According to PW91, CaO has a V/N of 14.1 Å^3/atom. In the lab, it shows a volume of 13.97 Å³/atom (293 K, diffraction). At the DFT-PBEsol level, In2AlP3 [I-4m2] shows an a of 4.059 angstrom, a lattice parameter c of 17.19 angstrom, a ρ_calc of 4.098 g/cc and an average nearest-neighbour interatomic distance of 2.461 angstrom.